[DFT-PBE] GaAlNAs (R3m), S substituting for As, 1 in 7: length of lattice vector a = 3.632 Å, cell length c = 17.91 Å, mean distance between the dopant and its 4 nearest neighbours = 2.375 Å, volume change per atom = -0.525 %
[DFT-PBEsol] half-Heusler LiSbZn: length of lattice vector a = 6.304 Å, ρ = 5.146 g cm⁻³, average nearest-neighbour interatomic distance = 2.730 Å, average distance from Sb to its 8 nearest neighbors = 2.730 Å [expt.: a = 6.23 Å (powder); LiSbZn (GaGeLi type, P63mc): density 5.222 g/cm³]